First-principles data

According to hybrid DFT (HSE06), Mg2NF [I41/amd] has a calculated electronic band gap of 3.6 eV.

At the r2SCAN+U level, CsCuCrF₆ [Imma] shows a calculated electronic band gap of 1.0 eV.

According to hybrid DFT (HSE06), CuInTe2 [I-42d] has a calculated electronic band gap of 1.0 eV. As measured, CuInTe2 (I-42d) has a band gap of 1.06 eV.

At the hybrid DFT (HSE06) level, Cs2KTlF6 [Fm-3m] shows a calculated electronic band gap of 5.8 eV.

At the hybrid DFT (HSE06) level, LiAuSe [Cmcm] shows a calculated electronic band gap of 2.4 eV.

At the DFT (r2SCAN) level, Tm₆MnBi₂ [P-62m] (remark: 4f levels left out) shows a calculated electronic band gap of 0.0 eV.

According to r2SCAN+D4, YAcSeS2 [Pnma] has a calculated electronic band gap of 1.3 eV.

According to hybrid DFT (HSE06), Ba₂AuO₃Br [Cmcm] has a calculated electronic band gap of 1.5 eV.

At the hybrid DFT (HSE06) level, ordered LiGa₀.₅Al₀.₅Se₂ [I-4] shows a calculated electronic band gap of 3.6 eV.

According to r2SCAN+rVV10, Cs₂PdI₂Br₄ [I4/mmm] has a calculated electronic band gap of 0.6 eV.

At the r2SCAN+rVV10 level, Pd2SeSCl2 [Cm] shows a calculated electronic band gap of 1.0 eV.

At the hybrid DFT (HSE06) level, Na₃Ac₂Ta₃O₁₂ [R-3] shows a calculated electronic band gap of 4.7 eV.

At the hybrid DFT (HSE06) level, UON [F-43m] shows a calculated electronic band gap of 1.2 eV.

According to DFT (PBE), Ca₄LaO(BO₃)₃ [Cm] has a calculated electronic band gap of 4.3 eV.

At the r2SCAN+rVV10 level, MoCoB [Pnma] shows a calculated electronic band gap of 0.0 eV.

At the hybrid DFT (HSE06) level, NaSbS2 [Fdd2] shows a calculated electronic band gap of 1.7 eV. In the lab, NaSbS2 (monoclinic, C2/c) shows a band gap of 1.73 eV (powder, 300 K, UV-Vis diffuse reflectance).

At the hybrid DFT (HSE06) level, CaPm₂Al₂O₇ [I4/mmm] (remark: 4f levels left out) shows a calculated electronic band gap of 4.7 eV.

According to DFT (r2SCAN), La₂Ni₃As₄ [C222] has a calculated electronic band gap of 0.0 eV.

At the DFT (r2SCAN) level, CuMnGaSe₃ [Cm] shows a calculated electronic band gap of 0.7 eV.

According to hybrid DFT (HSE06), ordered Cs₀.₅Na₀.₅LuO₂ [R-3m] has a calculated electronic band gap of 4.0 eV.

According to DFT (r2SCAN), NaMnO₂ [C2/c] has a calculated electronic band gap of 1.2 eV.

According to hybrid DFT (HSE06), ThCl4 [I41/a] has a calculated electronic band gap of 5.4 eV.

According to r2SCAN+U, Au2CrO4 [I41/amd] has a calculated electronic band gap of 1.2 eV.

At the hybrid DFT (HSE06) level, CaBi₂S₄ [R-3m] shows a calculated electronic band gap of 2.0 eV.

At the DFT (r2SCAN) level, SrCeF₆ [Fm-3m] shows a calculated electronic band gap of 3.6 eV.

According to HSEsol, Ba₂Al₆S₁₁ [P1] has a calculated electronic band gap of 3.7 eV.

According to r2SCAN+rVV10, NbSiB [Cmcm] has a calculated electronic band gap of 0.0 eV.

According to DFT (r2SCAN), SrRu2O6 [R32] has a calculated electronic band gap of 0.3 eV. When SrRu2O6 (P-31m) is measured, the band gap is 0.4 eV (single crystal, 10 K, Ru L3 RIXS).

According to HSE06 with spin-orbit coupling, BaSeO₄ [Cmcm] has a calculated electronic band gap of 6.1 eV.

According to DFT (r2SCAN), Cr2F5 [C2/c] has a calculated electronic band gap of 1.1 eV.

At the hybrid DFT (HSE06) level, TlAu2I3 [C2/m] shows a calculated electronic band gap of 2.1 eV.

At the DFT (r2SCAN) level, MgFe₂SiN₄ [Pmn2₁] shows a calculated electronic band gap of 1.5 eV.